Calculated properties

Compound & Space group & measured & Method & Remark & Formation energy per atom [eV atom⁻¹] \\
\hline
HfPtNiZn & F$\bar{4}$3m, no. 216 & - & SOGGA & - & -0.65 \\
Rb$_{2}$SrCd$_{2}$O$_{4}$ & C2/m, no. 12 & - & DFT-LDA & - & -1.75 \\
TiN (titanium nitride) & P$\bar{6}$m2, no. 187 & TiN (NaCl type, Fm-3m): formation enthalpy = -336 kJ/mol, or -1.74 eV/atom (298 K) & RPA@PBEsol & doubtful: it includes the strain energy of another functional's geometry & -1.39 \\
In$_{3}$GaP$_{4}$ & Amm2, no. 38 & - & GGA-PBEsol & - & -0.24 \\
NaTlSe$_{2}$ & R3m, no. 160 & - & DFT-LDA & - & -0.51 \\
KAuSe$_{2}$ & P4/mbm, no. 127 & - & r2SCAN meta-GGA & - & -0.71 \\
Mg$_{3}$Y$_{3}$RhSi$_{2}$ & P$\bar{6}$2m, no. 189 & - & optB88-vdW & doubtful: it includes the strain energy of another functional's geometry & -0.69 \\
TaNbInC & P$\bar{6}$m2, no. 187 & - & GGA-PBEsol & - & -0.50 \\
CaHfAu$_{2}$ & P4/mmm, no. 123 & - & AM05 & - & -0.60 \\
LaMn2AlGaC & P4mm & - & r2SCAN meta-GGA & doubtful & -0.35 \\
Cu$_{2}$ZnSnSe$_{4}$ (CZTSe) & Pmn2$_{1}$, no. 31 & Cu2ZnSnSe4 (I-4): formation enthalpy = -0.5079 eV/atom (calorimetry of direct synthesis from the elements) & GGA-PBEsol & - & -0.35 \\
SrNi$_{2}$Cu$_{3}$ & P6/mmm, no. 191 & - & MS0 & - & 0.03 \\
WMoO4 & Cmmm & - & r2SCAN meta-GGA & - & -2.04 \\
Ti$_{3}$Ge$_{5}$As & C2, no. 5 & - & PET-MAD-S 1.6 (machine-learned potential) & - & -0.43 \\
HfAuNiZn & F$\bar{4}$3m, no. 216 & - & PET-OMat-S (machine-learned potential) & - & -0.39 \\
Sr$_{3}$BaS$_{4}$ & Cmmm, no. 65 & - & SCAN+rVV10 & - & -2.49 \\
LiYRhP & F$\bar{4}$3m, no. 216 & - & GGA-PBEsol & - & -0.80 \\
In$_{4}$Al$_{4}$SbAs$_{7}$ & R3m, no. 160 & - & HSE06 hybrid DFT & - & -0.42 \\
Mg2YSnN & P4/mmm & - & PET-OMat-S (machine-learned potential) & - & -0.78 \\
MgAl$_{2}$Se$_{3}$S & Cm, no. 8 & - & GGA-PBEsol & - & -0.99 \\
BaSrAl$_{2}$Ga$_{2}$O$_{8}$ & P$\bar{3}$, no. 147 & - & r2SCAN meta-GGA & - & -2.89 \\
NaAgFeBr$_{4}$ & P2/m, no. 10 & - & GGA-PBEsol & - & -0.77 \\
Ru3HgSiGe & I4/mmm & - & DFT-LDA & doubtful: it includes the strain energy of another functional's geometry & -0.18 \\
SnHfSi2O8 & C2/m & - & DFT-LDA & - & -2.89 \\